Calculated properties

Crystal; Symmetry; System; Method; Result; lab value
Cr4O; C222; -; r²SCAN; calculated band gap 0.0 eV; -
LaCoO(BO3); Pm; -; r²SCAN; atomic volume 12 Å³ per atom; -
Co2TiGe; Fm-3m; -; r²SCAN; misfit strain for the best simple symmetry-preserving match to GaAs(111) 2.4 %; -
K3Mn2Cl7; I4/mmm; -; r2SCAN+U; "largest local moment 4.43 μ_B; saturation magnetic polarisation Js 0.00 T; min(E_non-FM) − EFM -37 meV per magnetic atom"; -
Y2Mn2GeSi; P4mm; -; r²SCAN; net magnetization 0.0 μ_B/atom; -
BaFeON; P21; -; r²SCAN; atomic volume 17 Å³ per atom; -
CsLiCl2; P4/nmm; -; r²SCAN; atomic volume 29 Å³ per atom; -
FeSn2; I4/mcm; -; GGA-PBE; net magnetization 0.0 μ_B/atom; -
Mn2AsP; R3m; -; r²SCAN; calculated band gap 0.0 eV; -
Cs2MnCl6; Fm-3m; -; r2SCAN+U+rVV10; atomic volume 29 Å³ per atom; -
Ba2SrAlO4F; P4/nmm; -; r²SCAN; calculated band gap 3.1 eV; -
lithium fluoride; P63/mmc; -; HSE; calculated lowest direct bandgap 9.98 eV; LiF (rock salt, Fm-3m): band gap = 13.7 eV (mostly low-temperature values)
Mg2NiCo2Se5; P-4m2; -; r²SCAN; atomic volume 23 Å³ per atom; -
Cr2O; C222; -; r²SCAN; E_f -1.1 eV per atom; -
Ba3Pb2Fe4O11; I4/mmm; -; r²SCAN; net magnetization 0.0 μ_B/atom; -
ferric fluoride; Fd-3m; -; r2SCAN+U; smallest commensurate supercell area on Ni(111) with at most 2% strain 47 Å²; -
Ca2Mg3FeAs4; P3m1; -; r²SCAN; calculated band gap 0.5 eV; -
MnFe6PtN2; P4/mmm; -; GGA-PBE; calculated band gap 0.0 eV; -
SrCo3O4; I-42m; -; r²SCAN; E_f -1.5 eV per atom; -
orthorhombic yttrium monoaluminate; -; -; r²SCAN; atomic volume 10 Å³ per atom; YAlO3 (P63/mmc): volume = 12.34 Å³/atom (diffraction)
Y2Mn2GaSi; P4mm; -; r²SCAN; "in-plane strain for the best match to the Fe(001) substrate without symmetry breaking 0.7 %; smallest commensurate supercell area on Fe(001) with at most 2% strain 16 Å²; misfit strain for the best simple symmetry-preserving match to Fe(001) 0.7 %; strain ε at the optimal simple lattice match with Fe(001) 0.7 %"; -
BaAl(BO3)F2; P-62c; -; r²SCAN; "density 4.47 g/cm^3; E_hull (compound itself excluded from the hull) -22 meV/atom; cohesive energy (E_coh) 6.21 eV per atom"; -
Co3Al; Fm-3m; transition: Curie; PBE linear response, Monte Carlo; TC (linear response) 959 K; -
potassium iron disulfide; I-4m2; -; r²SCAN; E_f -1.0 eV per atom; -
MnCl; Pm-3m; -; r2SCANh; net magnetization 0.0 μ_B/atom; -
SrSi(BO3)2; I-42d; -; HSE; calculated lowest direct bandgap 6.90 eV; -
Mn2PtTe; Cmme; -; r²SCAN; atomic volume 22 Å³ per atom; -
MnMo2Cl6; P42/mmc; -; r2SCAN+U; "largest local moment 4.44 μ_B; saturation magnetic polarisation Js 0.00 T; min(E_non-FM) − EFM -366 meV per magnetic atom"; -
LaMnSiH; P4/nmm; -; r²SCAN; E_f -0.7 eV per atom; -
CsSrAs; P4/nmm; -; r²SCAN; net magnetization 0.0 μ_B/atom; -
B2 ScRu; Pm-3m; -; GGA-PBEsol; bulk modulus B 157 GPa; -
manganese silicon nitride; Pna21; -; r²SCAN; net magnetization 0.0 μ_B/atom; -